triclinic CaZn(SCN)₄ in P-1
functional: r²SCAN
calculated VBM–CBM gap: 4.05 eV

orthorhombic Li₂CdGeS₄ in Pmn2₁
functional: r²SCAN
calculated VBM–CBM gap: 2.83 eV
measured: band gap = 3.1 eV (powder, diffuse reflectance)

CaZn2P2 in P-3m1
functional: GW (G0W0 from r2SCAN)
calculated VBM–CBM gap: 1.77 eV

rhombohedral Ti₃ON in R3m
functional: r²SCAN
calculated VBM–CBM gap: 0.00 eV

CdTi(BO3)2 in R-3
functional: DD-r2SCANH with spin-orbit coupling
calculated VBM–CBM gap: 5.41 eV

orthorhombic BaLa₂O₄ in Pnma
functional: HSE
calculated VBM–CBM gap: 4.54 eV

hexagonal MgCu₂Al in P6₃/mmc
functional: r²SCAN
calculated VBM–CBM gap: 0.00 eV

rhombohedral CaZr(BO₃)₂ in R-3
functional: HSE
calculated VBM–CBM gap: 6.29 eV

tetragonal Tl₂FeIF₄ in P4/mmm
functional: HSE
calculated VBM–CBM gap: 1.60 eV

Ag3NbSe4 in I-43m
functional: r2SCAN+rVV10
calculated VBM–CBM gap: 0.69 eV

tetragonal Ba₄PtS₃ in P4/mmm
functional: HSE
calculated VBM–CBM gap: 1.72 eV

trigonal NaLaMgH₆ in P3m1
functional: HSE
calculated VBM–CBM gap: 3.70 eV